Calculated properties

[r2SCAN] NiAs-type nickel bismuthide (P6_3/mmc) (remark: without LO-TO splitting): ω_max(Γ) = 209 cm⁻¹
[PET-OMAD-S (machine-learned potential)] NbW2Mo2Si10 (Fmmm) (remark: without LO-TO splitting): ω_max(Γ) = 406 cm⁻¹
[PBEsol] CdZnO2 (P-4m2), -1.5% uniaxial strain along [100] (remark: without LO-TO splitting): ω_max(Γ) = 503 cm⁻¹
[LDA] Ga2SiTe (P3m1) (remark: without LO-TO splitting): ω_max(Γ) = 384 cm⁻¹
[SevenNet-l3i5 (machine-learned potential)] SnO, sheet, +1% biaxial strain in its plane (remark: without LO-TO splitting): ω_max(Γ) = 392 cm⁻¹
[PET-OMat-S (machine-learned potential)] PbSiC2 (P3m1), (10-10) in-plane biaxial strain of -1% (remark: without LO-TO splitting): ω_max(Γ) = 791 cm⁻¹
[SevenNet-0 (machine-learned potential)] SrSbBr (Fmmm) (remark: without LO-TO splitting): ω_max(Γ) = 180 cm⁻¹
[PET-OMAD-S (machine-learned potential)] SiC (Amm2), +3% biaxial strain in the (001) plane, other dimensions held (remark: without LO-TO splitting): ω_max(Γ) = 803 cm⁻¹ [experiment: unstrained SiC (3-layer polytype, F-43m): highest zone-centre phonon 795 cm⁻¹ (Raman)]
[rVV10] RuAl2 (P-3m1) (remark: doubtful: differences from other cells or methods may come from unequal k-meshes, smearings or other settings; without LO-TO splitting): ω_max(Γ) = 343 cm⁻¹
[GFN1-xTB (tight binding)] B2NP (P-6m2), pressurized to 1 GPa (remark: without LO-TO splitting): ω_max(Γ) = 1369 cm⁻¹
[GFN1-xTB (tight binding)] TiSi3C4 (P3m1) (remark: without LO-TO splitting): ω_max(Γ) = 780 cm⁻¹
[PBE] double perovskite strontium magnesium tungstate (I4/m), pressurized to 10 GPa (remark: without LO-TO splitting): ω_max(Γ) = 868 cm⁻¹ [experiment: Sr2MgWO6 (I4/m) at ambient pressure: highest zone-centre phonon 857 cm⁻¹ (powder, Raman)]
[r²SCAN+D3(BJ)] Sc2InN3 (P-3m1), +3% biaxial strain in (0001), no Poisson relaxation (remark: without LO-TO splitting): ω_max(Γ) = 596 cm⁻¹
[PBEsol+U] wurtzite zinc monoxide (remark: without LO-TO splitting): ω_max(Γ) = 546 cm⁻¹ [experiment: highest zone-centre phonon 552 cm⁻¹ (the silent B1 mode, at 10 K, by inelastic neutron scattering, on a single crystal)]
[PBEsol+D3] cadmium diiodide (CdI2), 2D sheet (remark: without LO-TO splitting): ω_max(Γ) = 161 cm⁻¹
[PET-OMat-S (machine-learned potential)] cubic gallium mononitride, (110) in-plane biaxial strain of -2.4% (remark: without LO-TO splitting): ω_max(Γ) = 551 cm⁻¹ [experiment: unstrained GaN (F-43m): highest zone-centre phonon 552 cm⁻¹]
[PBE+D3(BJ)] AsAl2BN4 (Cm) (remark: without LO-TO splitting): ω_max(Γ) = 911 cm⁻¹
[PBE+D3(BJ)] GaAlB2N4 (P-6m2) (remark: without LO-TO splitting): ω_max(Γ) = 1171 cm⁻¹
[PET-OMat-S+D3(BJ) (machine-learned potential)] ordered Mg0.5Zn0.5O (Pmc2_1), +2% strain along [100], no Poisson relaxation (remark: without LO-TO splitting): ω_max(Γ) = 537 cm⁻¹
[PET-MAD-S 1.6 (machine-learned potential)] sodium tetrafluoroantimonate(III) (NaSbF4) (R-3m) (remark: without LO-TO splitting): ω_max(Γ) = 434 cm⁻¹
[LDA] beta-FeSe (P4/nmm) (remark: not the ground state; doubtful; without LO-TO splitting): ω_max(Γ) = 358 cm⁻¹
[rigid-ion Morse (force field)] ordered Ba0.5Sr0.5ZrO3 (Pmm2) (remark: doubtful; without LO-TO splitting): ω_max(Γ) = 871 cm⁻¹
[PET-OMAD-S+D3(BJ) (machine-learned potential)] ordered In0.5Ga0.5S0.25Se0.75 (R3m) (remark: without LO-TO splitting): ω_max(Γ) = 300 cm⁻¹
[PBEsol] K2CrO4 (Cmcm), on the lattice of Ag2CrO4 (remark: without LO-TO splitting): ω_max(Γ) = 1063 cm⁻¹
[r2SCAN] Ni2ZnGe (Fm-3m), at 1.5 GPa (remark: without LO-TO splitting): ω_max(Γ) = 223 cm⁻¹
[PBEsol] SnCdTe2 (C2/m), using the SnGeTe2 cell parameters (remark: without LO-TO splitting): ω_max(Γ) = 128 cm⁻¹
[MACE-MPA-0+D3(BJ) (machine-learned potential)] O3-sodium chromium oxide, uniaxial [1-100] strain of -1% (remark: not the ground state; without LO-TO splitting): ω_max(Γ) = 518 cm⁻¹
[MACE-MPA-0 (machine-learned potential)] ordered Hf0.5Ti0.5Se2 (P-4m2) (remark: without LO-TO splitting): ω_max(Γ) = 217 cm⁻¹
[PBEsol] aluminum orthotantalate (AlTaO4) (Cmmm), pressurized to 3 GPa (remark: without LO-TO splitting): ω_max(Γ) = 858 cm⁻¹
[MACE-MPA-0 (machine-learned potential)] ordered TiMoGe1.5Si2.5 (Amm2) (remark: without LO-TO splitting): ω_max(Γ) = 367 cm⁻¹
[PET-OMat-S+D3(BJ) (machine-learned potential)] Sb2Se2Te (R3m), (0001) in-plane biaxial strain of +1% (remark: without LO-TO splitting): ω_max(Γ) = 185 cm⁻¹
[r²SCAN+D4] digallium pentatelluride (Ga2Te5) (I4/m) (remark: without LO-TO splitting): ω_max(Γ) = 236 cm⁻¹